DFT results

Q: What does MACE-MPA-0 (machine-learned potential) give for ordered LaCr2Si1.5Ge0.5C [I4mm, No. 107]?
A: The bulk modulus K is 136 GPa.

Task: estimate the DFT-HSE06 result for ZrTi2NbN4 [R3m, No. 160] (remark: doubtful: it includes the strain energy of another functional's geometry).
Answer: formation energy -1.61 eV atom⁻¹

Task: estimate the DFT (LDA) result for ordered RbIn2I0.5Cl0.5Br2 [Cmmm, No. 65] (remark: doubtful: the cell and its end members may not have kept one structure).
Answer: excess enthalpy over a mechanical mixture of I4/mmm RbIn2ClBr2 and I4/mmm RbIn2IBr2 8.813 meV per atom

Q: What does PET-OMat-S (machine-learned potential) give for Ag2CuAl9 [P-3m1, No. 164]?
A: The bulk modulus K is 76 GPa.

Q: What does DFT-HSE06 give for AgLaSn [I4/mmm] (remark: doubtful: the average over energy may be far from the value at the Fermi level itself, and can even change the other way)?
A: The density of states within about 0.2 eV of the Fermi energy is 0.838 states/eV per atom.

Q: What does DFT-PBEsol give for ZnAlSbTe [R3m, No. 160] (uniaxially strained by +2% along [1-100])?
A: The lowest zone-center optical phonon frequency (negative if imaginary) is 43.34 cm-1.

Q: What does DFT-PBEsol give for ZrTi2PtO [I4/mcm, No. 140]?
A: The formation energy is -1.61 eV atom⁻¹.

Task: estimate the DFT-PBEsol result for ordered Sr0.5Ca0.5GeTe0.5S1.5 [Pm, No. 6] (remark: doubtful).
Answer: direction-averaged hole mass m_h (harmonic mean) 1.273 m_0

Q: What does PET-MAD-S 1.6 (machine-learned potential) give for Pb2CdSn3Se6 [C2/m]?
A: The formation energy is -0.54 eV atom⁻¹.

Q: What does TM give for NaIn2GaI4 [P2/m] (-1.5% uniaxial strain along [001]) (remark: doubtful: the differences between the cells may be largely numerical noise or rounding)?
A: The V/N is 36.6 Å^3/atom.

Task: estimate the DFT-PBEsol result for ReRh2 [Cmcm, No. 63].
Answer: formation energy -0.20 eV atom⁻¹

Q: What does DFT-r2SCAN give for MnAlPb [I4mm, No. 107] (remark: doubtful: it relaxed to a cell whose proportions differ from the given one's by over 8%)?
A: The V/N is 20.4 Å^3/atom.

Q: What does PET-OMat-S (machine-learned potential) give for iron palladium [I41/amd, No. 141]?
A: The bulk modulus K is 149 GPa.

Q: What does PET-OMAD-S (machine-learned potential) give for VPd2Ag [P4/mmm, No. 123] (remark: without LO-TO splitting)?
A: The highest optical phonon frequency at Γ is 271 cm-1.

Q: What does MS-B86bl give for C49 zirconium disilicide (uniaxially strained by +3% along [100])?
A: The V/N is 16.9 Å^3/atom.
Experiment gives unstrained ZrSi2 (Cmcm) a volume of 16.71 Å³/atom (diffraction).

Task: estimate the DFT-PBEsol result for BaNi3 [R-3m, No. 166] (uniaxially strained by -2% along [0001]).
Answer: density of states within about 0.2 eV of the Fermi energy 0.902 states/eV per atom, mean Fermi speed 2.763 10⁵ m/s, E_strain 2.984 meV per atom and stress along the uniaxial loading direction (positive for tension) -2.602 GPa